compound & space group & case & method & remark & result & observed \\
\hline
Mg3Cd3SSe5 & Cm, No. 8 & Al on the Cd site (AlCd) (site 2 of 3), 1 out of 9 & r2SCAN & - & theoretical largest eigenvalue gap in the neighborhood of the Fermi level 2.178 eV; theoretical HOMO-LUMO gap 0.000 eV & - \\
cadmium mercury zinc selenide Cd2HgZn3Se6 & Cm, No. 8 & - & HSE06 & - & theoretical largest eigenvalue gap in the neighborhood of the Fermi level 1.436 eV; theoretical HOMO-LUMO gap 1.436 eV & - \\
magnesium cobalt oxide MgCoO3 & R-3, No. 148 & - & r2SCANh & - & theoretical largest eigenvalue gap in the neighborhood of the Fermi level 1.507 eV; maximum local spin moment 0.684 μB & - \\
Al3NP2 & P-4m2 & - & B3LYP & - & theoretical largest eigenvalue gap in the neighborhood of the Fermi level 1.738 eV; theoretical HOMO-LUMO gap 1.738 eV & - \\
zinc indium tin oxide ZnIn2SnO6 & R3, No. 146 & Sb on the Sn site (SbSn), 1 out of 7 & rMS-RPBEl & - & theoretical largest eigenvalue gap in the neighborhood of the Fermi level 1.393 eV; theoretical HOMO-LUMO gap 0.000 eV & - \\
barium lanthanum ruthenium oxide Ba2LaRuO6 & R-3, No. 148 & Ga on the Ru site (GaRu), 1 out of 4 & r2SCAN & not the ground state; doubtful & theoretical largest eigenvalue gap in the neighborhood of the Fermi level 0.741 eV & - \\
GeGa4Se7 & Pc, No. 7 & neutral Ga vacancy (VGa) (site 1 of 4), 48-atom simulation cell & LDA & - & theoretical largest eigenvalue gap in the neighborhood of the Fermi level 1.028 eV; theoretical HOMO-LUMO gap 0.000 eV & - \\
β-KP2SbSe6 & - & neutral Se vacancy (VSe) (site 3 of 6), 40-atom simulation cell & CAM-B3LYP & - & theoretical largest eigenvalue gap in the neighborhood of the Fermi level 4.617 eV; theoretical HOMO-LUMO gap 4.617 eV & - \\
barium chromium sulfide Ba3Cr2S6 & R-3c, No. 167 & - & HSE06 & not the ground state & theoretical largest eigenvalue gap in the neighborhood of the Fermi level 2.003 eV; theoretical HOMO-LUMO gap 2.003 eV; maximum local spin moment 3.082 μB & - \\
vanadium niobium oxide VNbO4 & C2/c, No. 15 & neutral vanadium vacancy (Vac_V), 24-atom simulation cell & HSE06 & - & theoretical largest eigenvalue gap in the neighborhood of the Fermi level 2.474 eV; theoretical HOMO-LUMO gap 2.474 eV; net spin magnetic moment per cell 3 μB; maximum local spin moment 0.848 μB & - \\
strontium iron oxide Sr2FeO3 & Immm, No. 71 & neutral Fe vacancy (VFe), 30-atom simulation cell & HSE06 & - & theoretical largest eigenvalue gap in the neighborhood of the Fermi level 1.978 eV; theoretical HOMO-LUMO gap 1.978 eV; net spin magnetic moment per cell 14 μB; maximum local spin moment 3.487 μB & - \\
LaSAt & R-3m & Cl substituting for S, 1 in 8 & HSE06+D3(BJ) & - & theoretical largest eigenvalue gap in the neighborhood of the Fermi level 2.673 eV; theoretical HOMO-LUMO gap 0.535 eV; net spin magnetic moment per cell 1 μB; maximum local spin moment 0.074 μB & - \\
AgGa2S3I & P1, No. 1 & neutral S vacancy (VS) (next to 3 Ga), 35-atom simulation cell & HSE06 & - & theoretical largest eigenvalue gap in the neighborhood of the Fermi level 1.602 eV; theoretical HOMO-LUMO gap 1.602 eV & - \\
barium titanium tin oxide Ba2TiSnO6 & Fm-3m, No. 225 & N on the O site (NO), 1 out of 24 & RS-DDH & doubtful: the run may have ended in a false, metastable or unconverged electronic or spin state & theoretical largest eigenvalue gap in the neighborhood of the Fermi level 2.636 eV; theoretical HOMO-LUMO gap 0.000 eV & - \\
Bi2SbSe3 & P-3m1, No. 164 & neutral Bi vacancy (VBi) (site 1 of 2), 36-atom simulation cell & HSE06+D3(BJ) & - & theoretical largest eigenvalue gap in the neighborhood of the Fermi level 0.210 eV; theoretical HOMO-LUMO gap 0.000 eV & - \\
lithium barium silver phosphide LiBa2AgP2 & P-6m2, No. 187 & Pd on the Li site (PdLi), 1 out of 4 & HISS & - & theoretical largest eigenvalue gap in the neighborhood of the Fermi level 1.004 eV; theoretical HOMO-LUMO gap 0.000 eV & - \\
cadmium zinc sulfide Cd5Zn2S7 & Cm, No. 8 & neutral S vacancy (VS) (site 4 of 7), 28-atom simulation cell & PBEsol & doubtful: it relaxed to a cell whose proportions differ from the given one's by over 8% & theoretical largest eigenvalue gap in the neighborhood of the Fermi level 1.570 eV; theoretical HOMO-LUMO gap 1.570 eV & - \\
Ba4Ta2O9 & P63/m & Y substituting for Ba (site 2 of 3), 1 in 8 & HSE06 & - & theoretical largest eigenvalue gap in the neighborhood of the Fermi level 4.988 eV; theoretical HOMO-LUMO gap 0.000 eV & - \\
Ca2CoSi2O7 & P-42_1m, No. 113 & In on the Co site (InCo), 1 out of 4 & HSE06 & - & theoretical largest eigenvalue gap in the neighborhood of the Fermi level 2.393 eV; theoretical HOMO-LUMO gap 1.008 eV; net spin magnetic moment per cell 10 μB; maximum local spin moment 2.604 μB & - \\
Ga2Se2Te & Cc, No. 9 & neutral Te-on-Ga antisite defect (TeGa) (next to 3 Se and 1 Te), 40-atom simulation cell & PBEsol & - & theoretical largest eigenvalue gap in the neighborhood of the Fermi level 0.477 eV; theoretical HOMO-LUMO gap 0.109 eV & - \\
Ba4AsSe2Cl & P2/m, No. 10 & Te on the As site (TeAs), 1 out of 4 & r2SCAN & - & theoretical largest eigenvalue gap in the neighborhood of the Fermi level 0.825 eV; theoretical HOMO-LUMO gap 0.000 eV & - \\
rubidium potassium copper antimonide RbK4CuSb2 & R-3m, No. 166 & neutral interstitial O atom (O_i), 32-atom simulation cell & HSE06 & - & theoretical largest eigenvalue gap in the neighborhood of the Fermi level 1.400 eV; theoretical HOMO-LUMO gap 1.400 eV & - \\
monoclinic GdNbO4 & - & Ag on the Nb site (AgNb), 1 out of 4 & CAM-B3LYP & doubtful & theoretical largest eigenvalue gap in the neighborhood of the Fermi level 4.871 eV & undoped GdNbO4 (monoclinic fergusonite, C2/c): band gap 4.93 eV (powder, UV-vis diffuse reflectance) \\
ordered GaAs0.75Sb0.25 & Cm, No. 8 & Bi on the Sb site (BiSb) (site 2 of 2), 1 out of 6 & r2SCANh+SOC & - & theoretical largest eigenvalue gap in the neighborhood of the Fermi level 0.319 eV; theoretical HOMO-LUMO gap 0.319 eV & GaAs0.75Sb0.25 (alloy, F-43m): band gap 1.08 eV (film, 300 K, photoemission) \\